Computed values

| formula | symmetry | case | observed | theory | calculated min. direct gap [eV] |
|---|---|---|---|---|---|
| Ga5P4As | Cm | (010) surface, 5.9 Å film | GaP0.8As0.2 (alloy, F-43m): smallest direct gap 2.44 eV (polycrystal, 1e+17 carriers per cm³, 300 K, electroreflectance) | PBE0@PBE | 2.198 |
| 10H-plumbous iodide | P3m1 | freestanding sheet, 1-layer-thick film | PbI2 (R-3m): band gap 2.98 eV (film, 1 layer, scanning tunnelling spectroscopy) | HSE06@PBE | 3.588 |
| Zn5Se3Te2 | Imm2 | (100) surface, 6.2 Å film | - | HSE06@PBE | 2.729 |
| zircon-type hafnium(IV) silicate | - | (110) facet, 9.3-Å-thick slab | - | HSE06 | 6.107 |
| YInB₂N₄ | Cm | (010) facet, 5.8-Å-thick slab | - | HSE06@PBE | 1.922 |
| 2H-copper scandium oxide | - | (112̄0) facet, 8.1-Å-thick slab | bulk CuScO2 (3-layer polytype, R-3m): optical gap 3.88 eV (powder, UV-vis absorption spectra) | PBE | 2.155 |
| ordered CdSe₀.₅Te₀.₅ | P3m1 | (112̄0) facet, 11.1-Å-thick slab | - | HSE06@PBE | 1.973 |
| PbMgSSe | R3m | - | - | PBEsol | 1.047 |
| ordered In₀.₇₅Ga₀.₂₅S | Cm | - | - | PBE+D3(BJ) | 0.811 |
| Hf₂ZrS₆ | P3̄1m | - | - | HSE06@PBE | 2.564 |
| ordered MoS₁.₅Se₀.₅ | P2/m | freestanding sheet, N = 2 layers | - | HSE06@PBE | 1.964 |
| 4H-stannic sulfide | - | - | SnS2 (P-3m1): smallest direct gap 2.88 eV (optical measurement) | PBE+D3 | 1.428 |
| ordered PbSe₀.₅Te₀.₅ | R3̄m | (112̄0) facet, 4.4-Å-thick slab | bulk PbSe0.5Te0.5 (alloy, Fm-3m): band gap 0.3 eV (300 K, optical gap) | PBEsol | 1.333 |
| TiSnSe4 | Imma | (110) surface, 10.4 Å film | - | PBE | 0.486 |
| SnPS3 | R-3 | - | - | PBE0@PBE | 2.994 |
| MgBi₂O₆ | P4₂/mnm | (100) facet, 4.9-Å-thick slab | bulk MgBi2O6 (trirutile, P42/mnm): band gap 1.66 eV (powder, UV-Vis diffuse reflectance) | r2SCAN0 | 3.151 |